formula, symmetry, case, functional, remark, calculated band gap [eV], experimental value
AgCuAl, -, "(100) film, thickness ≈ 8 Å, Pt substituted for the outermost Ag", r²SCAN, -, 0.00, -
zinc-blende AlP, -, -, r²SCAN+D3(BJ), -, 1.93, band gap 2.5 eV
Al2PAs, R3m, -, LDA, -, 1.26, -
MgZnO2(101) slab, I4_1/amd, 7.7 Å thick layer, PBE0@PBE, -, 3.81, "MgZnO2 (alloy, P63mc): band gap 4.5 eV (film)"
Cu3Sn, P6_3/mmc, -, r²SCAN+D3(BJ), -, 0.00, "Cu3Sn (phase not stated): band gap 0 eV (a metal, no gap)"
Al5GaAs4Sb2, Cm, -, r²SCANh, -, 1.84, -
TiSiO4, Pmc2_1, -, HSE, -, 5.45, -
K2NiF4-type Rb2CdCl4, -, -, GGA-PBEsol, -, 3.14, -
ScInSe3, P3m1, "sheet, 2L", HSE, -, 0.00, -
BaSrTi2O6, P4/mmm, -, HSE, -, 3.16, "Ba0.5Sr0.5TiO3 (alloy, Pm-3m): optical gap 3.2 eV (film, spin-coated at 8000 rpm on Si, annealed at 850 C, Tauc plot from reflectance)"
Pb4SnS5(010) slab, Immm, 8.7 Å thick layer, r²SCAN, -, 1.01, "bulk Pb0.8Sn0.2S (alloy, Pnma): band gap 1.22 eV (295 K, diffuse reflectance)"
C54 TiGe2(010) slab, Fddd, 8.7 Å thick layer, r²SCAN, -, 0.00, "bulk TiGe2 (Fddd): band gap 0 eV (metallic, no gap)"
ZrSi2, -, "(110) film, slab thickness of about 7 Å", r²SCAN, -, 0.00, -
AlGa3As4, Cm, -, optB88-vdW, -, 0.69, "Ga0.75Al0.25As (alloy, F-43m): band gap 1.81 eV (film, 300 K, direct, reflectivity)"
chalcopyrite AgGaSe2, I-42d, -, GLLB-SC, -, 0.89, band gap 1.83 eV (direct)
Ga3PAsSb, Cm, -, PBE0@PBE, -, 1.42, -
VS2, P-3m1, "sheet, 3 layers", LDA (VWN), -, 0.00, -
monoclinic Bi2O3(010) slab, -, 8.1 Å thick layer, HSE06@PBE, -, 3.47, bulk Bi2O3 (P21/c): band gap 2.8 eV (approximate)
chalcopyrite InGaP2(110) slab, -, 8.0 Å thick layer, HSE06@PBE, -, 1.94, bulk InGaP2 (phase not stated): band gap 1.8 eV
WMoS4, Cm, -, PBE0@PBE, -, 1.97, "WMoS4 (alloy, P63/mmc): band gap 1.4 eV (photoluminescence at ambient conditions)"
bcc V(110) slab, -, 8.5 Å thick layer, GGA-PBEsol, -, 0.00, "bulk V (Im-3m): band gap 0 eV (a metal, no gap)"
CrAlB3(010) slab, Cm, 7.3 Å thick layer, GGA-PBEsol, doubtful, 0.00, -
Zr2TaC2N(001) slab, I4/mmm, 13.7 Å thick layer, LDA, -, 0.00, -
gamma′-NbCo3(111) slab, -, 10.3 Å thick layer, GGA-PBEsol, -, 0.00, -
Ir2ZnB2(101) slab, I4/mmm, 8.7 Å thick layer, vdW-DF, -, 0.00, -
rutile TiO2, P42/mnm, "(100) surface, 7.0 Å film", WC, -, 1.90, "bulk TiO2 (rutile, P42/mnm): band gap 3.0 eV (bulk)"
Ta4Nb2N3, Cm, -, RPBE, -, 0.00, -
Hg2ZnSeTe2(100) slab, Imm2, 4.4 Å thick layer, GGA-PBEsol, -, 1.29, -
yellow TlI, -, "sheet, 2L", LDA, -, 2.23, bulk TlI (Cmcm): band gap 2.8 eV
W4S5Se3, Cm, -, HSE06@PBE, -, 1.31, -
InBGaAl2P5, R3m, -, LDA, -, 0.15, -
CaZnO2, R-3m, -, HSE03, -, 3.70, -